{"compound": "NaSnP", "space_group": "P6_3mc, #186", "method": "r²SCAN+rVV10", "calculated VBM–CBM gap [eV]": 0.84, "experiment": "band gap = 0.95 eV (powder, diffuse reflectance)"}
{"compound": "YNbO4", "space_group": "I4_1/amd, #141", "method": "hybrid DFT (HSE06)", "calculated VBM–CBM gap [eV]": 5.69, "experiment": "YNbO4 (monoclinic fergusonite, C2/c): band gap = 4.55 eV (powder, UV-vis diffuse reflectance)"}
{"compound": "NaBeP", "space_group": "P63/mmc", "method": "DD-r²SCANH", "calculated VBM–CBM gap [eV]": 2.57}
{"compound": "NH4GaHBr3", "space_group": "P2_13, #198", "method": "HSE06+D3", "calculated VBM–CBM gap [eV]": 5.95}
{"compound": "Zn2VN3", "space_group": "Cmc2_1, #36", "method": "evGW0", "calculated VBM–CBM gap [eV]": 2.68, "experiment": "Zn2VN3 (alloy, P63mc): band gap = 2.15 eV (film, optical transmittance edge)"}
{"compound": "AgTiO(AsO4)", "space_group": "P21/c", "method": "hybrid DFT (HSE06)", "calculated VBM–CBM gap [eV]": 3.50}
{"compound": "Pt2BeSi3", "space_group": "P-4m2", "method": "DFT (r2SCAN)", "calculated VBM–CBM gap [eV]": 0.00}
{"compound": "Ca(SCN)2", "space_group": "Pnnm, #58", "method": "DFT (r2SCAN)", "calculated VBM–CBM gap [eV]": 3.43}
{"compound": "IrPSe", "space_group": "Pmn2_1, #31", "method": "hybrid DFT (HSE06)", "calculated VBM–CBM gap [eV]": 1.46}
{"compound": "NbNS", "space_group": "Pmmn, #59", "method": "hybrid DFT (HSE06)", "calculated VBM–CBM gap [eV]": 1.06}
{"compound": "Na5Li4Ta3S12", "space_group": "P2/c, #13", "method": "hybrid DFT (HSE06)", "calculated VBM–CBM gap [eV]": 2.63}
{"compound": "CaIr2P2", "space_group": "P3_221, #154", "method": "hybrid DFT (HSE06)", "calculated VBM–CBM gap [eV]": 0.72}
{"compound": "BaCd3O4", "space_group": "I-42m, #121", "method": "hybrid DFT (HSE06)", "calculated VBM–CBM gap [eV]": 1.54}
{"compound": "Li2ZrF6", "space_group": "P-31m", "method": "hybrid DFT (HSE06)", "calculated VBM–CBM gap [eV]": 9.15}
{"compound": "MgBr2", "space_group": "P-3m1, #164", "method": "hybrid DFT (HSE06)", "calculated VBM–CBM gap [eV]": 5.50, "experiment": "band gap = 8.2 eV"}
{"compound": "Tl2Se3", "space_group": "C2/c, #15", "method": "hybrid DFT (HSE06)", "calculated VBM–CBM gap [eV]": 1.10}
{"compound": "RaPbW2O8", "space_group": "C2, #5", "method": "hybrid DFT (HSE06)", "calculated VBM–CBM gap [eV]": 5.08}
{"compound": "Sr3SnS4", "space_group": "R3m, #160", "method": "hybrid DFT (HSE06)", "calculated VBM–CBM gap [eV]": 1.62}
{"compound": "β-SrCN2", "space_group": "R-3m, #166", "method": "hybrid DFT (HSE06)", "calculated VBM–CBM gap [eV]": 4.44}
{"compound": "Rb2BeSiO4", "space_group": "C2, #5", "method": "hybrid DFT (HSE06)", "calculated VBM–CBM gap [eV]": 6.08}
{"compound": "RbTlAl2Te4", "space_group": "I422, #97", "method": "hybrid DFT (HSE06)", "calculated VBM–CBM gap [eV]": 2.72}
{"compound": "Li7TaO4F4", "space_group": "I4/mmm, #139", "method": "DD-r²SCANH with spin-orbit coupling", "calculated VBM–CBM gap [eV]": 5.32}
{"compound": "TlI5", "space_group": "P-1", "method": "hybrid DFT (HSE06)", "calculated VBM–CBM gap [eV]": 1.28}
{"compound": "ArAs2", "space_group": "P63/mmc", "method": "DD-r²SCANH with spin-orbit coupling", "calculated VBM–CBM gap [eV]": 2.58}
{"compound": "HAsO2", "space_group": "Pca2_1, #29", "method": "hybrid DFT (HSE06)", "calculated VBM–CBM gap [eV]": 4.92}
{"compound": "LiBe3GaS5", "space_group": "P1", "system": "start: r²SCAN", "method": "GW (G0W0 from r²SCAN)", "calculated VBM–CBM gap [eV]": 4.93}
{"compound": "ordered KGa0.5Al0.5Si", "space_group": "P-6m2, #187", "method": "r²SCAN+rVV10", "calculated VBM–CBM gap [eV]": 0.46}
{"compound": "Ni2Si3", "space_group": "P-3m1, #164", "method": "DFT (r2SCAN)", "calculated VBM–CBM gap [eV]": 0.00}
{"compound": "HgIn2Se4", "space_group": "C2/m, #12", "method": "HSE06+D3", "calculated VBM–CBM gap [eV]": 1.03, "experiment": "HgIn2Se4 (I-4): band gap = 1.45 eV"}
{"compound": "NaBa4TlN2", "space_group": "R-3m, #166", "method": "r²SCAN+rVV10", "calculated VBM–CBM gap [eV]": 0.00}
{"compound": "CuTe2I", "space_group": "P21/c", "method": "hybrid DFT (HSE06)", "calculated VBM–CBM gap [eV]": 1.50, "experiment": "optical gap = 1.2 eV (single crystal, 298 K, spectral reflectance)"}
{"compound": "Na2LiNbS4", "space_group": "I-4, #82", "method": "DD-r²SCANH with spin-orbit coupling", "calculated VBM–CBM gap [eV]": 4.28}